How well do first-principles methods describe Rb2MnCl6 (Fm-3m)?

Lattice constant a
- expt.: 9.82 Å (powder)
- expt.: 9.838 Å (powder X-ray diffraction)
- calculated, r2SCAN: 9.904 Å

Volume
- expt.: 26.45 Å³/atom (diffraction)
- calculated, r2SCAN: 26.97 Å³/atom
- calculated, r2SCAN+U+rVV10: 25.83 Å³/atom
- calculated, r2SCAN+rVV10: 25.7 Å³/atom
- calculated, r2SCAN+U: 27.12 Å³/atom

Curie-Weiss temperature
- expt.: -26 K (K2PtCl6 type)
- calculated, r2SCAN+U+rVV10: -21 K
- calculated, r2SCAN+U fit to orders: -16 K
- calculated, r2SCAN+U+rVV10 fit to orders: -21 K